formula  symmetry  case  measured  functional  remark  result
orthorhombic K3S4Sb  -  -  volume 29.12 Å³/atom (diffraction)  r²SCAN  -  volume 29.4 Å³/atom
Be4Ir4OsPt  No. 123  -  -  time-dependent r2SCAN  -  main peak of electron energy loss by TDDFT 29.0 eV
Cu4PtSc  No. 216  -  -  r²SCAN  -  calculated band gap 0.00 eV
ClInTe  No. 58  -  -  r2SCAN+rVV10  -  density 4.83 g/cm³; energy above competing phases 1 meV/atom; cohesive energy 3.03 eV/atom
AsI6Rb2Tl  No. 148  -  -  r2SCAN+rVV10  -  magnetic moment 0.00 μB/atom
Al2GeO6Sr  No. 63  temperature: 300  -  Boltzmann equation in PET-MAD, on a structure that the potential relaxed and DFT didn't  -  mean lattice thermal conductivity at 300 K by the Boltzmann equation in a learned potential 12.51 W/(m K); lattice thermal conductivity in its best direction at 300 K by the Boltzmann equation in a learned potential 15.38 W/(m K); lattice thermal conductivity in its worst direction at 300 K by the Boltzmann equation in a learned potential 7.75 W/(m K); ratio of the best direction's lattice thermal conductivity to the worst's at 300 K by the Boltzmann equation in a learned potential 1.99; mean lattice thermal conductivity with one isotope of each element at 300 K by the Boltzmann equation in a learned potential 12.68 W/(m K); mean width of the phonons, as a share of their frequency, at 300 K by the Boltzmann equation in a learned potential 1.1 %
Ga2Si2Y  No. 164  -  -  r²SCAN  -  formation energy -0.35 eV/atom
O4SbSc  No. 65  -  -  r²SCAN  -  highest zone-centre line's slope with pressure 5.71 cm⁻¹ per GPa; highest zone-centre line's Grüneisen parameter 1.38; highest Raman-active line's slope with pressure 5.71 cm⁻¹ per GPa; least Grüneisen parameter of a zone-centre line above 50 cm⁻¹ -5.41; bulk modulus under hydrostatic pressure 187 GPa; highest vibration at Γ, without the longitudinal shift 772 cm⁻¹
K2Cu3S3  P-62m  -  -  r²SCAN  -  resistivity at 300 K of a square wire 8 nm wide in r2SCAN 33.1 μΩ cm
Au2Ba2Pb  No. 127  -  -  r²SCAN  -  volume 32.0 Å³/atom
La2C3  I4/mmm  -  -  r2SCAN+rVV10  -  magnetic moment 0.00 μB/atom
Ba3Ge2C6H3  No. 160  -  -  r²SCAN  -  resistivity at 300 K 17.8 μΩ cm
Ga5IrU  No. 123  -  volume 17.96 Å³/atom (diffraction)  GGA-PBEsol  -  volume 17.6 Å³/atom
γ-Cl3CsPb  -  -  -  HSE  -  calculated least direct gap 3.18 eV
CsHgScI6  F-43m  -  -  r2SCAN+rVV10  -  electron effective mass 0.17 m_e
GaNb6Te  No. 200  (111) face  -  GGA-PBEsol  -  surface energy 2.16 J/m2
CuHfSe3Tl  No. 63  -  -  HSE  -  calculated least direct gap 1.28 eV
BaGaSi  P-6m2  -  -  r2SCAN+rVV10  -  density 4.93 g/cm³; energy above competing phases -9 meV/atom; cohesive energy 3.93 eV/atom; states at Fermi level 0.40 per eV per atom
Ba2GaLaO5  No. 40  -  -  Boltzmann equation in r2SCAN  -  share of the lattice thermal conductivity that is tunnelling between modes at 300 K by the Boltzmann equation in r2SCAN 42 %; mean lattice thermal conductivity in r2SCAN at 300 K 1.31 W/(m K); ratio of the best direction's lattice thermal conductivity to the worst's at 300 K by the Boltzmann equation in r2SCAN 1.08; lattice thermal conductivity in its worst direction at 300 K by the Boltzmann equation in r2SCAN 1.27 W/(m K); mean width of the phonons, as a share of their frequency, at 300 K by the Boltzmann equation in r2SCAN 4.9 %
Cd4Pt2Sr  No. 136  -  -  PBEsol, quasi-harmonic to first order  -  mean linear thermal expansion from 300 to 1000 K by PBEsol 13.9 10⁻⁶/K; mean linear thermal expansion at 300 K by PBEsol 13.5 10⁻⁶/K; mean Grüneisen parameter at 300 K by PBEsol 1.72; thermal pressure coefficient at 300 K by PBEsol 3.29 MPa/K
beta-As2Mg3  -  -  As2Mg3 (cubic, Ia-3): density 3.148 g/cm³ (298 K)  r2SCAN+rVV10  -  density 3.52 g/cm³; energy above competing phases 20 meV/atom; cohesive energy 3.07 eV/atom
H2MoTi2  No. 139  -  -  GGA-PBEsol  -  logarithmic mean energy of the phonons that couple 20.8 meV; London penetration depth without defects 51 nm; coherence length without defects 72 nm; spread of the superconducting gap over the Fermi surface 44 %; product of λ and the phonons' mean square energy 1156 meV²
Au4LiNa  No. 216  -  -  GGA-PBEsol  -  phonon-limited resistivity at 300 K along the best direction 11.23 μΩ cm; ratio of the highest to the lowest resistivity by direction 1.00; phonon-limited resistivity at 77 K by Ziman's formula 2.46 μΩ cm; rise of the phonon-limited resistivity with temperature at 300 K 0.34 % per K; Drude lifetime of the electrons at 300 K 13.1 fs; plasma energy in PBEsol 5.76 eV
Ba3SiO  Pnma  temperature: 300  -  r2SCAN+rVV10  -  lattice thermal conductivity in its best direction at 300 K by the Boltzmann equation in r2SCAN 1.53 W/(m K); mean lattice thermal conductivity with one isotope of each element at 300 K by the Boltzmann equation in r2SCAN 1.48 W/(m K); mean width of the phonons, as a share of their frequency, in r2SCAN with dispersion forces at 300 K 4.9 %; share of the lattice thermal conductivity that is tunnelling between modes in r2SCAN with dispersion forces at 300 K 17 %; share of the heat-carrying phonons' scattering that is by four-phonon collisions at 300 K by the Boltzmann equation in r2SCAN 13 %; free path beyond which half of the heat is carried at 300 K by the Boltzmann equation in r2SCAN 7.9 nm
CCuNaO3  No. 62  -  -  HSE  -  calculated band gap 3.18 eV
PdSb2Th3Zr3  No. 189  -  -  r²SCAN  -  magnetic moment 0.00 μB/atom
GeCN2  R-3m  -  -  r2SCAN+D4  -  volume 13.2 Å³/atom
CaCl2O4  No. 12  -  -  derived from perturbation theory for the dielectric response (r2SCAN)  -  birefringence within the layers 0.222
F2Mg  No. 87  -  F2Mg (P42/mnm): highest zone-centre phonon 515 cm⁻¹ (polarized Raman scattering at room temperature)  r²SCAN  without LO-TO splitting  highest zone-center phonon 568 cm-1
Ga3HHf3Nb2  No. 193  -  -  a learned potential, quasi-harmonic to first order, on a structure that the potential relaxed and DFT didn't  -  thermal expansion along c at 300 K by a learned potential 11.1 10⁻⁶/K
RhTe6Br3  R-3c  -  -  r2SCAN+D4  -  density 5.88 g/cm³; energy above competing phases -43 meV/atom
Cl6Li2Th  No. 162  -  -  r2SCAN+rVV10  -  calculated band gap 4.95 eV